First-principles data

* SnBiAs₂ (R3m): DFT-LDA (remark: without LO-TO splitting) highest-frequency Γ mode without LO–TO splitting 185 cm⁻¹
* CaCePd₂As₂ (Pmma), -2.4% [001] uniaxial strain: OFR2 magnetic moment per atom 0.09 μ_B/atom
* Ti₂Ta₃V₃ (Immm): SevenNet-0 (machine-learned potential) cell volume per atom 16.1 Å³/atom
* orthorhombic strontium molybdate(IV), biaxial ε_∥ = +0.8%, (001) plane: r2SCAN meta-GGA near-Fermi-level density of states (DOS, window half-width ≈ 0.4 eV) 0.381 states/eV per atom, strain-induced change in total energy 1.487 meV atom⁻¹, half-trace of the in-plane stress tensor (compression negative) 2.420 GPa
* BiSbTe₃ (R3m): r2SCAN+D3(BJ) cell volume per atom 33.9 Å³/atom
* Rb₂NiPbO₄ (P2/m): CHGNet 0.3.0 (machine-learned potential) (remark: without LO-TO splitting) highest-frequency Γ mode without LO–TO splitting 480 cm⁻¹
* Sc₂AlNbO₇ (C2/m), 0% unlike-species pairs, C2/m ordering: r2SCAN meta-GGA median energy of optical transitions 8.421 eV, relative energy E_rel (reference: Cm ordering) 85.96 meV atom⁻¹
* BaCa₂Sc₄O₉ (R3̄m): LDA (VWN) calculated smallest valence-to-conduction band gap at the same k-point 2.468 eV
* MnOBr (Pmmn): r2SCAN meta-GGA near-Fermi-level density of states (DOS, window half-width ≈ 0.2 eV) 0.329 states/eV per atom, spin polarisation near the Fermi level 100 %, largest local spin magnetic moment μ_spin 3.596 μ_B
* InAlNSb (P21/m): DFT (PBEsol) (remark: without LO-TO splitting) highest-frequency Γ mode without LO–TO splitting 654 cm⁻¹
* C3H6Cl6Si3 (P-1), at 1 GPa: DD-RSH-CAM calculated smallest valence-to-conduction band gap at the same k-point 8.640 eV
* tricobalt nitride (P6₃22), antiferromagnetic order between adjacent (0001) planes: r2SCAN meta-GGA density 8.208 g/cm^3, average nearest-neighbor distance 1.875 Å; vs measured: Co3N (hexagonal close-packed): density = 7.92 g/cm³
* AlCo3 (Pm-3m), spins 120° order: vdW-DF2 near-Fermi-level density of states (DOS, window half-width ≈ 0.2 eV) 1.868 states/eV per atom, average Fermi velocity 1.659 10⁵ m/s, largest local spin magnetic moment μ_spin 0.035 μ_B, total energy relative to the calculation initialised with parallel magnetic moments 53.01 meV per Co atom
* NaLi₃PtO₄ (P1): r2SCAN+rVV10 E_f -1.39 eV/atom
* Hf₅Zr₃Pt₂Cu₂ (Cm): r2SCAN meta-GGA calculated energy band gap 0.00 eV
* bismuth sulfide (P2₁/m), in the Bi₂Se₃ lattice: optPBE-vdW calculated smallest valence-to-conduction band gap at the same k-point 1.359 eV; vs measured: Bi2S3 (Pnma): smallest direct gap = 1.7 eV (electrodeposited film)
* Ca₂Co₃Cd (R3̄m): r2SCAN+rVV10 E_f 0.10 eV/atom
* alpha-diniobium carbide (Pnma): GAM cell volume per atom 13.8 Å³/atom
* L12 VRh₃: r2SCAN+rVV10 cell volume per atom 13.4 Å³/atom; vs measured: volume = 13.66 Å³/atom (diffraction)
* Mg₃Cd₂ZnSe₆ (P4̄m2): PET-MAD-S 1.6 (machine-learned potential) G_VRH 19.06 GPa, E_VRH 50.69 GPa, C11 80.62 GPa, C12 25.96 GPa, C13 42.04 GPa, C33 65.61 GPa
* Fe₃Co₄Pd₃ (P3m1): EAM (force field) cell volume per atom 12.6 Å³/atom
* C₂N₂O₆S₂ (C2/c): rVV10 cell volume per atom 12.9 Å³/atom
* Mn₄Ni₅ (I4/mmm): MEAM (force field) (remark: not the ground state) cell volume per atom 11.6 Å³/atom
* Cu₈In₂Sb (C2/m): SevenNet-0 (machine-learned potential) (remark: doubtful) G_VRH 14.77 GPa, E_VRH 42.24 GPa, polycrystalline Poisson's ratio ν (Hill average) 0.430, longitudinal sound speed in the polycrystalline material 3.745 km s⁻¹, polycrystalline shear wave velocity 1.313 km s⁻¹, θ_D from elastic constants 179.6 K
* HfScIr₂ (P4₂/mmc): r2SCAN+rVV10 E_f -1.04 eV/atom
* NiTiO3 (R32), R32 order with 88% unlike pairs: vdW-DF2 (remark: not the ground state; doubtful: it includes the strain energy of another functional's geometry) E_f -2.38 eV/atom; vs measured: NiTiO3 (R-3): formation enthalpy = -1202.4 kJ/mol (298 K)
* Sb₄As₂TeS₃ (Cm), +1.6% [010] uniaxial strain: rev-vdW-DF2 (remark: doubtful: the gap is so narrow that the bands may be crossed or inverted) calculated energy band gap 0.02 eV
* Ta₄ReWMnV (Pmm2): HSE06 hybrid DFT E_f -0.07 eV/atom
* IrFeZn6 (Pmm2): DFT-LDA (remark: not the ground state) magnetic moment per atom 0.23 μ_B/atom
* In₃BAs₂Sb₂ (Pmm2): PET-MAD-S 1.6 (machine-learned potential) cell volume per atom 27.1 Å³/atom
* Ni₅Au₂Sb (I4/mmm): r2SCAN meta-GGA E_f 0.01 eV/atom
* Pt₃AgZn₂ (P4/mmm): DFT (PBEsol) lowest zone-center optical phonon frequency (negative if imaginary) 59.87 cm⁻¹, R(589 nm) 56.91 %, refractive index at 589 nm 2.652, Im(ñ) at 589 nm 3.358, Im(ñ) at 193 nm 1.649